DFT results

compound, space group, method, remark, top zone-centre optical mode [cm-1], experiment
ScInCrF6, #5, r2SCAN+U, without LO-TO splitting, 495, -
AlVMoO7, Pnma, r2SCAN meta-GGA, without LO-TO splitting, 1083, -
Ca2ZrVO6, #14, r2SCAN+U, without LO-TO splitting, 790, -
Cu13Ge3WS16, #218, r2SCAN meta-GGA, without LO-TO splitting, 434, -
BaLa2O4, #63, r2SCAN meta-GGA, without LO-TO splitting, 516, -
LiEuO2, Pnma, r2SCAN meta-GGA, without LO-TO splitting, 617, -
FeGeMoO6, #102, r2SCAN+U, without LO-TO splitting, 820, -
Sr2BiInO6, #14, r2SCAN meta-GGA, without LO-TO splitting, 652, -
Ag2CuPO4, #1, r2SCAN meta-GGA, without LO-TO splitting, 1035, -
ordered In2.5Ga0.5F4, #82, r2SCAN meta-GGA, has imaginary modes; without LO-TO splitting, 612, -
ordered NaMgAs0.5P0.5, #99, r2SCAN meta-GGA, without LO-TO splitting, 344, -
MgZn3S4, P-43m, r2SCAN meta-GGA, without LO-TO splitting, 365, -
TiGe2, #180, r2SCAN meta-GGA, without LO-TO splitting, 277, -
Sr2Pb2EuCu3O8, P4/mmm, r2SCAN meta-GGA, has imaginary modes; without LO-TO splitting, 620, -
BaSi2O2N2, #36, r2SCAN meta-GGA, without LO-TO splitting, 1025, -
BaErCuS3, #63, r2SCAN meta-GGA, without LO-TO splitting, 324, -
LiInRh4O8, F-43m, r2SCAN meta-GGA, without LO-TO splitting, 626, -
thoreaulite (SnTa2O6), -, r2SCAN meta-GGA, without LO-TO splitting, 918, -
La2CoCrO6, R-3, r2SCAN+U, without LO-TO splitting, 702, -
Y4MnSe7, Cm, r2SCAN+rVV10, without LO-TO splitting, 226, -
Y3O2(SeO3)2Cl, #62, r2SCAN meta-GGA, without LO-TO splitting, 868, -
Li3IrH6, #62, r2SCAN meta-GGA, has imaginary modes; without LO-TO splitting, 2233, -
VWSe2S2, P-6m2, r2SCAN+rVV10, without LO-TO splitting, 427, -
Sr2CaIrO6, P21/c, r2SCAN meta-GGA, without LO-TO splitting, 750, -
MgIn2VF6, #225, r2SCAN+U, without LO-TO splitting, 475, -
Rb2(H3PO4)(SeO4), Pc, r2SCAN meta-GGA, without LO-TO splitting, 2752, -
6H-perovskite Ba3YIr2O9, -, r2SCAN meta-GGA, without LO-TO splitting, 788, -
CuAu-ordered In0.5Ga0.5Sb, #115, r2SCAN+rVV10, without LO-TO splitting, 208, -
zircon-type GdVO4, -, PBEsol+U, without LO-TO splitting, 888, highest zone-centre phonon 884 cm⁻¹ (Raman)
cubic Gd2Ge2O7, -, r2SCAN meta-GGA, without LO-TO splitting, 725, -
Sr6YFe(BO3)6, #148, r2SCAN+U, without LO-TO splitting, 1314, -
antiperovskite Ca3BiN, Pm-3m, r2SCAN meta-GGA, without LO-TO splitting, 306, -